[DFT-r2SCAN] Y₃ScC₂S₂ (space group P3m1, #156): crystallographic density D_x = 4.550 g cm⁻³, average distance from each atom to its closest neighbor = 2.550 angstrom, lattice parameter along the a axis = 3.648 angstrom, length of lattice vector c = 12.66 angstrom, mean distance d_avg of the 6 nearest atoms from the S site = 2.806 angstrom
[r2SCAN+SOC] BaIn₂Te₂Se₂ (space group C2, #5): volume per atom = 35.3 A^3/atom
[r2SCAN+D3(BJ)-ATM] CdZn₂In₂O₆ (space group R3m, #160): electron effective mass = 0.18 m_0
[DFT-HSE06] Tl4AsBi3 (space group P-43m): calculated bandgap energy = 0.00 eV
[DFT-PBEsol] Pd3Ag2AuO6 (space group P2/m): heat of formation = -0.31 eV atom⁻¹
[DFT-HSE06] La₂Rh₄ZnIn₅ (space group Cmmm, #65): heat of formation = -0.64 eV atom⁻¹
[HISS+SOC] CoPdP (space group P4/nmm, #129): electronic DOS in a window of about ±0.2 eV centered on the Fermi energy = 0.126 states/eV per atom
[DFT-r2SCAN] silicon dioxide (space group I-42d, #122), +2% uniaxial strain along [110]: energy difference ΔE with respect to the unstrained lattice = 0.928 meV/atom, σ (uniaxial, tension positive) = 1.011 GPa
[PET-OMat-S (machine-learned potential)] rutile stannic oxide, +0.8% uniaxial strain along [110]: volume per atom = 12.7 A^3/atom [experiment: unstrained SnO2 (P42/mnm): volume = 11.92 Å³/atom (diffraction)]
[DFT-r2SCAN] Ba₂SrPbSe₄ (space group P2/m, #10), +1.5% biaxial strain in the (001) plane: lattice parameter along the a axis = 7.988 angstrom, b-axis length = 4.624 angstrom, length of lattice vector c = 7.808 angstrom, crystallographic density D_x = 5.426 g cm⁻³, average distance from each atom to its closest neighbor = 3.203 angstrom, minimum first-shell coordination distance d_min of Ba = 3.293 angstrom
[MEAM (force field)] CoNi₅ (space group P4/mmm, #123), +0.8% uniaxial strain along [110] (remark: without LO-TO splitting): maximum zone-center phonon frequency (no LO-TO splitting) = 319 cm-1
[PET-OMAD-S+D3(BJ) (machine-learned potential)] platinum(IV) sulfide (space group P6₃mc, #186), +1.6% biaxial strain in the (0001) plane (remark: doubtful: it relaxed to a cell whose proportions differ from the given one's by over 8%): volume per atom = 17.5 A^3/atom [experiment: unstrained PtS2 (P-3m1): volume = 18.26 Å³/atom (diffraction)]
[rVV10] germyl chloride (space group Cmc2₁, #36), at 1.5 GPa: calculated bandgap energy = 4.14 eV
[PET-OMat-S (machine-learned potential)] Al₈P₇As (space group P3m1, #156): heat of formation = -0.60 eV atom⁻¹
[DFT-HSE06] Al₄Sb₃As (space group Pm-3m, #221): volume per atom = 22.0 A^3/atom
[DFT-r2SCAN] zinc-blende SiGe (space group F-43m), +1.2% biaxial strain in the (110) plane: energy difference ΔE with respect to the unstrained lattice = 3.599 meV/atom, mean biaxial stress (tension positive) = 2.320 GPa
[DFT-PBEsol] RbO₂Cl (space group Cmcm, #63), +0.5% biaxial strain in the (001) plane: volume per atom = 20.1 A^3/atom
[DFT-r2SCAN] GaAl₂NP₂ (space group Imm2, #44), at 1.5 GPa (remark: without LO-TO splitting): maximum zone-center phonon frequency (no LO-TO splitting) = 719 cm-1
[DFT-HSE06] L12 Ag₃In, -1% uniaxial strain along [111] (remark: doubtful: the k-mesh, or the interpolation on it, may be too coarse): lowest zone-center optical phonon frequency (negative if imaginary) = 91.87 cm-1
[r2SCAN-L] LaY₂Si₆ (space group R-3m, #166): electronic DOS in a window of about ±0.2 eV centered on the Fermi energy = 0.621 states/eV per atom
[PET-OMAD-S (machine-learned potential)] chalcopyrite lithium indium sulfide: Hill shear modulus = 15.51 GPa, Hill Young's modulus E_H = 40.98 GPa, C11 = 48.12 GPa, C12 = 29.32 GPa, C13 = 33.87 GPa, C33 = 55.45 GPa
[PET-MAD-S 1.6 (machine-learned potential)] K₆Au₂IBr₃ (space group C2, #5) (remark: without LO-TO splitting): maximum zone-center phonon frequency (no LO-TO splitting) = 137 cm-1
[DFT-r2SCAN] LiScRhSb (space group F-43m, #216): lattice parameter along the a axis = 6.412 angstrom, crystallographic density D_x = 6.969 g cm⁻³, average distance from each atom to its closest neighbor = 2.776 angstrom
[DFT-HSE06] Al₂AsSb (space group R3m, #160): calculated bandgap energy = 1.34 eV